formula & symmetry & case & expt. & method & remark & result \\
\hline
monoclinic NbCl3Br & C2/m & - & - & DFT (LDA) & - & theoretical largest E_g near the Fermi energy 0.891 eV; theoretical energy of the lowest unoccupied state relative to the highest occupied state 0.891 eV \\
orthorhombic ordered Cs0.75Rb0.25Br & Cmmm & substitutional Se on the Br site (next to 5 Cs and 1 Rb), 1/16 substitution & - & DFT-r2SCAN & - & theoretical largest E_g near the Fermi energy 2.963 eV; theoretical energy of the lowest unoccupied state relative to the highest occupied state 0.750 eV \\
trigonal Pb2SnSTe2 & P-3m1 & - & - & MS2 & - & theoretical largest E_g near the Fermi energy 0.282 eV; theoretical energy of the lowest unoccupied state relative to the highest occupied state 0.282 eV \\
monoclinic Cd2HgZn3S6 & Pm & - & - & WC & - & theoretical largest E_g near the Fermi energy 1.051 eV; theoretical energy of the lowest unoccupied state relative to the highest occupied state 1.051 eV \\
alpha-GeS & - & - & band gap 1.59 eV (single crystal, room-temperature absorption) & DFT-HSE06 & - & theoretical largest E_g near the Fermi energy 1.944 eV; theoretical energy of the lowest unoccupied state relative to the highest occupied state 1.944 eV \\
monoclinic K2PdSe2 & C2/m & substitutional Cl on the Se site, 1/14 substitution & - & r2SCAN+D3(BJ)-ATM & - & theoretical largest E_g near the Fermi energy 0.849 eV; theoretical energy of the lowest unoccupied state relative to the highest occupied state 0.000 eV \\
Sc7AlN8 & P2/m & neutral Sc vacancy (site 1 of 5), 32-atom cell & - & r2SCAN+rVV10 & doubtful: the moment doesn't fit the electron count, so bands are partly filled on this k-mesh & theoretical largest E_g near the Fermi energy 0.685 eV; theoretical energy of the lowest unoccupied state relative to the highest occupied state 0.000 eV \\
monoclinic ThIn2PbTe4 & P2/m & substitutional I on the Te site (next to 3 In, 2 Pb and 1 Th), 1/16 substitution & - & DFT-HSE06 & doubtful: a hybrid seldom loses a moment, so this one has probably kept a false state from its start & theoretical largest E_g near the Fermi energy 0.817 eV; theoretical energy of the lowest unoccupied state relative to the highest occupied state 0.000 eV; total magnetic moment per cell 0.000 μ_B; maximum spin magnetic moment on a single atom 0.000 μ_B \\